Simulation summary

HfZrCS in No. 160, (11-20) face, 8.4 Å thick layer by DFT-PBEsol -> theoretical band gap 0.00 eV
In2AlAs3 in No. 5, (100) face, 6.3 Å thick layer by r2SCAN+D3(BJ) -> ionization potential 5.26 eV
Si3GeC6 in No. 8 by MACE-MPA-0 (machine-learned potential) -> energy of formation 0.33 eV per atom
SnI2 in No. 12 by rVV10 -> lattice constant a 14.30 Å, lattice constant b 4.494 Å, lattice constant c 11.06 Å [experiment: a = 14.17, b = 4.535 Å (X-ray diffraction, on the paper's own axes)]
SnGe3Se3Te in R3m, (11-20) surface, 10.1 Å film by SCAN -> electron affinity 4.17 eV
CuTaVO6 in No. 1 by DFT-r2SCAN (remark: not the ground state; doubtful: it includes the strain energy of another functional's geometry) -> energy of formation -2.27 eV per atom
Zr4TiZn in No. 65 by DFT-HSE06 -> density of states within about 0.4 eV of the Fermi level 0.964 states/eV per atom
RbCo3O6 in No. 12, (010) face, 8.4 Å thick layer by DFT-r2SCAN -> electron affinity 5.41 eV